DFT results

We ran HSE on the neutral Zn vacancy (site 4 of 5) in MgZn7SSe7 [Cm, monoclinic] (32-atom cell) (remark: doubtful: a hybrid seldom loses a moment, so this one has probably kept a false state from its start) and found that its theoretical widest DOS gap near the Fermi level EF is 2.538 eV, its theoretical gap between the highest occupied and lowest unoccupied levels is 0.000 eV, its M_tot per cell is 0.000 μB and its highest spin magnetic moment among all atomic sites is 0.000 μB. Experiment gives SnO2 (P42/mnm) a band gap of 3.6 eV (n-type). We ran AM05 on a Zr atom occupying a Sn lattice site in rutile tin dioxide (25% Zr) and found that its theoretical widest DOS gap near the Fermi level EF is 1.274 eV and its theoretical gap between the highest occupied and lowest unoccupied levels is 1.274 eV. We ran HSE on a Sn atom occupying an As lattice site (site 2 of 4) in Ga8P3As4Sb [Pm, monoclinic] (1 in 8) and found that its theoretical widest DOS gap near the Fermi level EF is 0.587 eV and its theoretical gap between the highest occupied and lowest unoccupied levels is 0.000 eV. When Ge substituting for Si (4-fold site) in Co3Si7 [Im-3m] (3.57% Ge) is calculated with HSE, the theoretical widest DOS gap near the Fermi level EF is 0.407 eV and the theoretical gap between the highest occupied and lowest unoccupied levels is 0.407 eV. When the neutral Al vacancy in a sheet of CoAlCl6 (32-atom cell) is calculated with HSE (remark: doubtful: the cells may be in different spin or electronic states, so their differences needn't come from the stated change), the theoretical widest DOS gap near the Fermi level EF is 1.234 eV, the M_tot per cell is 7 μB and the highest spin magnetic moment among all atomic sites is 3.053 μB. When LaIn2BiSe4 [P2/m, monoclinic] is calculated with CAM-B3LYP (remark: doubtful: differences from other cells or methods may come from unequal k-meshes, smearings or other settings), the theoretical widest DOS gap near the Fermi level EF is 2.779 eV and the theoretical gap between the highest occupied and lowest unoccupied levels is 2.779 eV. Experiment gives undoped NbS3 (P-1) a band gap of 1.0 eV (photoconduction edge). We ran HSE on a Mn atom occupying a Nb lattice site (site 2 of 2) in niobium trisulfide-I [P-1, triclinic] (1 in 8) (remark: doubtful) and found that its theoretical widest DOS gap near the Fermi level EF is 0.546 eV and its theoretical gap between the highest occupied and lowest unoccupied levels is 0.546 eV. When a neutral Mo vacancy in MoSeTe [P63mc] (24-atom cell) is calculated with DD-RSH-CAM (remark: doubtful), the theoretical widest DOS gap near the Fermi level EF is 0.275 eV and the theoretical gap between the highest occupied and lowest unoccupied levels is 0.275 eV. Experimentally, Lu2SiO5 (C2/c) has an optical gap of 6.6 eV (8 K). When LSO [P2_1/c, monoclinic] is calculated with r²SCAN, the theoretical widest DOS gap near the Fermi level EF is 5.223 eV and the theoretical gap between the highest occupied and lowest unoccupied levels is 5.223 eV. We ran CAM-B3LYP on MoS2Cl3 [P21/c] and found that its theoretical widest DOS gap near the Fermi level EF is 5.133 eV and its theoretical gap between the highest occupied and lowest unoccupied levels is 5.133 eV. Experimentally, CaMoO4 (I41/a) has a band gap of 3.87 eV (powder, optical band gap). When calcium molybdate [I4_1/amd, tetragonal] is calculated with DD-RSH-CAM, the theoretical widest DOS gap near the Fermi level EF is 7.287 eV and the theoretical gap between the highest occupied and lowest unoccupied levels is 7.287 eV. When the neutral O vacancy (6-fold site) in Mg6SiO8 [Fm-3m, cubic] (60-atom cell) is calculated with DFT-LDA, the theoretical widest DOS gap near the Fermi level EF is 2.666 eV and the theoretical gap between the highest occupied and lowest unoccupied levels is 2.666 eV. When Sc2Ge2Se5 [Cm, monoclinic] is calculated with evGW0@r2SCAN, the theoretical widest DOS gap near the Fermi level EF is 1.577 eV and the theoretical gap between the highest occupied and lowest unoccupied levels is 1.577 eV. In experiments on WSSe (P3m1), the optical gap is 1.89 eV (film, 1 layer, 4 K, reflectance contrast and photoluminescence). When WSSe [P-6m2, hexagonal] is calculated with r²SCAN, the theoretical widest DOS gap near the Fermi level EF is 0.843 eV and the theoretical gap between the highest occupied and lowest unoccupied levels is 0.843 eV. We ran GW (G0W0 from PBEsol) on S substituting for Te (site 1 of 3) in HgZn3Te4 [Pmn21] (1 in 16) and found that its theoretical widest DOS gap near the Fermi level EF is 1.230 eV and its theoretical gap between the highest occupied and lowest unoccupied levels is 1.230 eV. When an As atom occupying a N lattice site (site 3 of 3) in Ga4Al2N5P [R3, rhombohedral] (1 in 10) is calculated with HSE, the theoretical widest DOS gap near the Fermi level EF is 1.544 eV and the theoretical gap between the highest occupied and lowest unoccupied levels is 1.544 eV. We ran HSE on the neutral N vacancy (site 1 of 4) in Al2B5N7 [Cm, monoclinic] (70-atom cell) and found that its theoretical widest DOS gap near the Fermi level EF is 1.926 eV, its theoretical gap between the highest occupied and lowest unoccupied levels is 0.675 eV, its M_tot per cell is 1 μB and its highest spin magnetic moment among all atomic sites is 0.123 μB. We ran vdW-DF-cx on Li2InGaSe4 [I-4, tetragonal] and found that its theoretical widest DOS gap near the Fermi level EF is 1.943 eV and its theoretical gap between the highest occupied and lowest unoccupied levels is 1.943 eV. Experimentally, undoped Mg2SiO4 (forsterite, Pnma) has a band gap of 7.8 eV. We ran HSEsol on an Ir atom occupying a Mg lattice site (4-fold site) in magnesium orthosilicate [Cmc2_1, orthorhombic] (1 in 12) and found that its theoretical widest DOS gap near the Fermi level EF is 3.131 eV, its theoretical gap between the highest occupied and lowest unoccupied levels is 3.131 eV, its M_tot per cell is 1 μB and its highest spin magnetic moment among all atomic sites is 0.578 μB. When an Al atom occupying a Zn lattice site in Zn2SiO5 [Cm, monoclinic] (1 in 8) is calculated with PBEsol+U, the theoretical widest DOS gap near the Fermi level EF is 0.931 eV and the theoretical gap between the highest occupied and lowest unoccupied levels is 0.931 eV. We ran evGW0@r2SCAN on Ag2H2OFI [P2_1, monoclinic] and found that its theoretical widest DOS gap near the Fermi level EF is 2.699 eV and its theoretical gap between the highest occupied and lowest unoccupied levels is 2.699 eV. We ran r2SCAN+D3(BJ) on LuAlB2O6 [R-3, rhombohedral] and found that its theoretical widest DOS gap near the Fermi level EF is 6.506 eV and its theoretical gap between the highest occupied and lowest unoccupied levels is 6.506 eV. When Cs2LuAgBr6 [Fm-3m, cubic] is calculated with r²SCAN, the theoretical widest DOS gap near the Fermi level EF is 3.560 eV and the theoretical gap between the highest occupied and lowest unoccupied levels is 3.560 eV. When the neutral Te vacancy (next to 2 Cd and 2 Mg) in Mg2Cd3Se2Te3 [Imm2, orthorhombic] (30-atom cell) is calculated with HSE, the theoretical widest DOS gap near the Fermi level EF is 1.862 eV and the theoretical gap between the highest occupied and lowest unoccupied levels is 1.862 eV. When an As atom occupying a S lattice site in SiSSe [C2/m, monoclinic] (6.25% As) is calculated with GW (G0W0 from r2SCAN), the theoretical widest DOS gap near the Fermi level EF is 2.228 eV and the theoretical gap between the highest occupied and lowest unoccupied levels is 2.228 eV. When Si substituting for Ga (site 2 of 5) in In3Ga5P8 [Cm] (1 in 15) is calculated with DD-r2SCANH (remark: doubtful), the theoretical widest DOS gap near the Fermi level EF is 1.086 eV, the M_tot per cell is 0.500 μB and the highest spin magnetic moment among all atomic sites is 0.034 μB. When Cd3Zn2S3Te2 [Cm, monoclinic] is calculated with HSE, the theoretical widest DOS gap near the Fermi level EF is 0.790 eV and the theoretical gap between the highest occupied and lowest unoccupied levels is 0.790 eV. We ran HSE on a Ge atom occupying a Bi lattice site (site 3 of 3) in BiTeO4 [C2, monoclinic] (1 in 4) (remark: doubtful) and found that its theoretical widest DOS gap near the Fermi level EF is 1.222 eV. We ran HSE on a Zn atom occupying a Cr lattice site in Mg2InCr3S8 [R-3m, rhombohedral] (1 in 6) (remark: not the ground state) and found that its theoretical widest DOS gap near the Fermi level EF is 1.785 eV, its M_tot per cell is 14 μB and its highest spin magnetic moment among all atomic sites is 2.998 μB. We ran HSE on the neutral I vacancy in a sheet of cadmium iodide (36-atom cell) and found that its theoretical widest DOS gap near the Fermi level EF is 3.306 eV and its theoretical gap between the highest occupied and lowest unoccupied levels is 0.000 eV. We ran HSE on a Ru atom occupying a Fe lattice site in Sr2FeO3F [I4mm, tetragonal] (1 in 4) (remark: doubtful) and found that its theoretical widest DOS gap near the Fermi level EF is 1.649 eV, its theoretical gap between the highest occupied and lowest unoccupied levels is 1.649 eV, its M_tot per cell is 5.997 μB and its highest spin magnetic moment among all atomic sites is 4.072 μB. We ran GGA-PBEsol on Bi substituting for Te in NaInSeTe [Cc] (1 in 8) and found that its theoretical widest DOS gap near the Fermi level EF is 0.508 eV and its theoretical gap between the highest occupied and lowest unoccupied levels is 0.245 eV.